formula & symmetry & functional & result & experiment \\
\hline
monoclinic S & C2 & HSE06 & calculated lowest direct bandgap 3.27 eV; calculated band gap with SOC 3.08 eV & S (Fddd): band gap = 2.5 eV \\
monoclinic CaCuF₅ & C2/c & HSE06 & calculated lowest direct bandgap 3.59 eV & - \\
monoclinic YAg₂ScSe₄ & P2/m & HSE06 & calculated lowest direct bandgap 2.21 eV; calculated band gap with SOC 2.01 eV & - \\
BaCrSbO6 & P312 & HSE06 & calculated lowest direct bandgap 2.57 eV; calculated band gap with SOC 2.49 eV & - \\
monoclinic Rb₃U₂PuS₆ & C2/m & HSE06 & calculated lowest direct bandgap 0.59 eV & - \\
orthorhombic BaMn₃(PO₄)₃ & Imma & HSE06 & calculated lowest direct bandgap 1.37 eV & - \\
monoclinic V₂O₃ & P2₁/c & r²SCAN+U & calculated lowest direct bandgap 1.05 eV & V2O3 (monoclinic, antiferromagnetic insulator, C2/c): band gap = 0.75 eV (single crystal, optical conductivity) \\
triclinic CsLi₂OsBr₈ & P-1 & HSE06 & calculated lowest direct bandgap 1.31 eV & - \\
monoclinic NaVP₂Se₆ & C2 & HSE06 & calculated lowest direct bandgap 1.78 eV & - \\
monoclinic GaAtCl & C2/m & r²SCAN+rVV10 & calculated lowest direct bandgap 2.01 eV; calculated band gap with SOC 1.68 eV; calculated SOC-corrected minimum direct gap 1.68 eV & - \\
monoclinic LiSi₂BO₆ & P2₁ & HSE06 & calculated lowest direct bandgap 7.61 eV; calculated band gap with SOC 7.61 eV & - \\
triclinic C₁₅H₁₅ClN₂O₃ & P-1 & HSE06 & calculated lowest direct bandgap 3.97 eV; calculated band gap with SOC 3.84 eV & - \\
orthorhombic Pb₂O₃ & Cmcm & HSE06 & calculated lowest direct bandgap 2.04 eV; calculated band gap with SOC 1.86 eV; calculated SOC-corrected minimum direct gap 2.02 eV & - \\
orthorhombic KSrMnO₄ & P2₁2₁2₁ & HSE06 & calculated lowest direct bandgap 3.50 eV & - \\
orthorhombic CsNa₂LiCl₄ & Cmcm & HSE06 & calculated lowest direct bandgap 6.53 eV; calculated band gap with SOC 6.50 eV & - \\
hexagonal Ba₃SrNb₂O₉ & P6₃/m & HSE06 & calculated lowest direct bandgap 5.19 eV; calculated band gap with SOC 5.17 eV & - \\